At the HSE06 level, c-zirconium(IV) nitride (I4̄3d) shows an E_form of -1.64 eV/atom.

At the rev-vdW-DF2 level, chromium aluminum carbide MAX phase shows a cell volume per atom of 11.0 A^3/atom.

According to r2SCANh, bcc molybdenum has a cell volume per atom of 15.6 A^3/atom. In the lab, it shows a volume of 15.59 Å³/atom (diffraction).

At the LDA level, AlB2-type zirconium diboride shows an E_form of -1.08 eV/atom. Experimentally, it has a formation enthalpy of -76.7 kcal/mol, or -1.11 eV/atom (reference value adopted for thermochemical estimates).

At the BLYP level, cubic Laves phase HoRh₂ shows a cell volume per atom of 18.6 A^3/atom. Measurements on it find a volume of 17.06 Å³/atom (diffraction).

At the PBE0 level, hercynite (iron aluminate) shows an E_form of -2.73 eV/atom. As measured, FeAl2O4 (Fd-3m) has a formation enthalpy of -1966.5 kJ/mol, or -2.9116 eV/atom.

At the r2SCANh level, thorium oxytelluride (P4/nmm) (geometry optimized with r2SCAN) (remark: it relaxed far from the starting structure) shows a calculated band gap of 1.59 eV. Measurements on it find an optical gap of 1.45 eV (at an unstated temperature, by optical absorption, on a single crystal).

At the BLYP level, CdI2-type titanium dichloride (P3̄m1) (remark: it relaxed far from the starting structure) shows a spin magnetic moment of Ti of 1.36 μ_B.

According to rev-vdW-DF2, BaO₁₁V₆ (P6₃/mmc) has a cell volume per atom of 10.5 A^3/atom.

According to r2SCANh, Rb5Li6B11O22 (C2) (on the r2SCAN structure) has a calculated band gap of 5.84 eV.

According to r2SCANh, sodium hexatitanate (C2/m) (geometry optimized with r2SCAN) has a calculated smallest direct gap of 4.34 eV. Experimentally, it has a band gap of 3.5 eV (powder).

According to HISS, AgCs₂S₄V (Fddd) (structure relaxed with r2SCAN+rVV10) has a calculated smallest direct gap of 2.96 eV.

According to r2SCAN, Lu (P63/mmc) has a C66 of 32.6 GPa. As measured, Lu (P63/mmc) has a C66 of 28.03 GPa (hcp, single crystal, 198 K).

At the PBEsol level, γ-germanium nitride (Fd3̄m) shows a lattice parameter a of 8.231 Å. Experimentally, it has a = 8.213 Å (γ, spinel).

According to PBE0, barium hexaboride (Pm3̄m) has a polycrystalline shear modulus G of 140 GPa, a polycrystalline Young's modulus E of 322 GPa, an isotropic Poisson's ratio of 0.149, a C11 of 409 GPa, a C12 of 24.8 GPa and a C13 of 24.8 GPa. In experiments on it, the Young's modulus is 385 GPa (CaB6 type).

According to LDA, Ba₂O₇Si₂Zn (C2/c) has an E_form of -3.07 eV/atom.

At the r2SCAN with independent particles and HSE06's gap level, zinc-blende gallium arsenide (F4̄3m) (geometry optimized with r2SCAN) (remark: at long wavelengths) shows a n of 3.26 and an optical birefringence of 0.000. In experiments on it, the refractive index is 3.6 (at 1-2 THz).

At the r2SCAN+rVV10 level, rock-salt CoO (Fm-3m) shows a cohesion energy of 5.03 eV/atom. As measured, it has a cohesive energy of 911.8 kJ/mol (298.15 K, atomisation enthalpy at 298 K).

According to r2SCAN+rVV10, indium(I) bromide (Cmcm) (remark: of the electrons alone, at long wavelengths) has a n of 2.74 and an optical birefringence of 0.366.

According to PBE, tetragonal TlInSe2 (I4/mcm) has an E_form of -0.53 eV/atom.

According to r2SCAN+D4, rock-salt niobium carbide (Fm3̄m) has a P-wave velocity of 8.83 km s⁻¹, a transverse sound velocity of 5.29 km s⁻¹ and a Debye temp. of 776 K. Measurements on it find a Debye temperature of 790 K (calorimetric, T³ term of the low-temperature heat capacity).

At the PBEsol-1/2 level, B2 cesium chloride (structure relaxed with r2SCAN+rVV10) shows a calculated smallest direct gap of 7.57 eV. In experiments on CsCl (Pm-3m), the band gap is 8.3 eV (CsCl type, mostly low-temperature values).

According to vdW-DF3-opt2, famatinite-type Cu₃SbSe₄ has an E_form of -0.15 eV/atom. When Cu3SbSe4 (I-42m) is measured, the formation enthalpy is -178 kJ/mol (at 298 K, by electromotive force measurements).

According to r2SCAN, corrected for spin-orbit coupling, cubic rubidium hexabromotellurate has a calculated band gap of 2.05 eV. Experimentally, Rb2TeBr6 (Fm-3m) has an optical gap of 2.0 eV (300 K, diffuse reflectance).